| crystal | symmetry | case | method | remark | result | expt. |
|---|---|---|---|---|---|---|
| TbBi2O4Br(100) slab | P4/mmm, tetragonal | - | r2SCAN+rVV10 | 4f levels left out | VBM depth below vacuum (semi-local functional) 5.30 eV; electron affinity Eea calculated with a semilocal XC functional 3.59 eV | - |
| Sr2OSe | P4/nmm, tetragonal | - | HSE | - | computed VBM–CBM gap 3.42 eV | - |
| Y3In | P63/mmc, hexagonal | - | GGA-PBEsol | - | surface energy weighted by Wulff facet area fractions 1.093 J m-2; percentage of total facet area from the dominant form in the equilibrium morphology 44 %; flatness of the equilibrium crystal shape 1; elongation of the equilibrium morphology 1.02; Wulff shape sphericity Ψ 0.96; formation energy ΔEf for a 5 nm crystallite -0.074 eV atom⁻¹ | - |
| Ca2Zr3O8 | C2/m, monoclinic | - | r²SCAN | - | electronic part of the relative permittivity (εel) 3.73; wavenumber of the lowest optical phonon at the Γ point 109 1/cm; highest Γ-point phonon frequency including LO–TO splitting 687 1/cm | - |
| Hf3Al3N | Fd-3m, cubic | neutral vacant nitrogen site (Va_N), nitrogen chemical potential at its upper limit | r²SCAN | - | ΔEf 3.70 eV | - |
| Ti5Ru(001) slab | P4/mmm, tetragonal | - | r²SCAN | on the first side of (001), next to Ti | r²SCAN barrier height ΔE‡ for dissociating adsorbed CH4 0.53 eV; r2SCAN E_act for surface dissociation of CH4 (gas-phase initial state) 0.429 eV; EFS(CH4 dissociation, adjacent fragments, r²SCAN) -0.88 eV; r2SCAN saddle-point energy for CH4 dissociation 0.43 eV | - |
| La4CoCu3(10-1) slab | Pm, monoclinic | - | r2SCAN+rVV10 | - | surface formation energy 1.10 J m-2 | - |
| YV6Sn6 | P6/mmm, hexagonal | - | r²SCAN | - | shear modulus μ 88 GPa; E 216 GPa | - |
| Hf3AsN | Cmcm | - | HSE | - | computed VBM–CBM gap 0.00 eV | - |
| Co14Ni | P42/mnm, tetragonal | boron interstitial defect (B_i) | r²SCAN | - | E_bind (single B interstitial) -0.42 eV; relaxation volume of one B interstitial 6.9 Å3; B-induced change in net cell magnetic moment (one atom added) -0.67 Bohr magnetons | - |
| SrCa2Al2O6 | R-3m | - | r2SCAN+rVV10 | - | net magnetization 0.00 μ_B/atom | - |
| TaNb8(110) slab | I4/mmm, tetragonal | - | r²SCAN | - | surface formation energy 2.20 J m-2 | - |
| magnesium gallium oxide | P21/c, monoclinic | - | r²SCAN | - | ΔEf -2.27 eV atom⁻¹ | - |
| gadolinium disilicate | P21/c, monoclinic | - | HSE | - | computed minimum direct energy gap 6.43 eV | - |
| LaYO3 | Ibca | - | HSE | - | static dielectric constant ε0 15.8 | LaYO3 (Pnma): static permittivity 29 (film, La2O3 and Y2O3 combined 1:1) |
| AuCu3-type LuPd3 | - | - | r²SCAN | - | net magnetization 0.00 μ_B/atom | - |
| Nd(HCO2)3 | R3m | - | r2SCAN+rVV10 | - | bulk modulus B 88 GPa | - |
| monoclinic hafnium(IV) oxide | P21/c, monoclinic | selenium on the hafnium site (Se_Hf) | the study of a defect in HSE06 (with r2SCAN's lattice and size correction) | - | HSE06 donor charge transition level below the conduction band minimum 4.78 eV; defect acceptor ionization energy EA − EV calculated with HSE06 3.78 eV; distance of the deepest charge transition level from the closer band edge, calculated with HSE06 1.93 eV | - |
| rhombohedral germanium(II) selenide | - | - | HSE | - | computed minimum direct energy gap 0.75 eV | GeSe (orthorhombic layered, Pnma): smallest direct gap 1.21 eV (300 K, photoreflectance) |
| orthorhombic yttrium(III) fluoride | - | - | r²SCAN | - | ΔEf -4.49 eV atom⁻¹ | formation enthalpy -1718.8 kJ/mol (298 K) |
| Ir3Ge7-type trimolybdenum heptaantimonide(111) slab | - | - | r²SCAN | - | work function 4.50 eV | - |
| Ti5N4 | I4/m, tetragonal | - | r²SCAN | - | calculated density 5.19 g/cm³; E_coh 6.54 eV atom⁻¹; N(EF) 0.47 per eV per atom | - |
| CaAl2Ge2(10-11) slab | P-3m1, trigonal | - | r²SCAN | - | surface formation energy 0.65 J m-2 | - |
| HgGa2Se2 | R-3m | (0001) surface | r2SCAN+rVV10 | - | electron affinity Eea calculated with a semilocal XC functional 4.13 eV; VBM depth below vacuum (semi-local functional) 5.47 eV | - |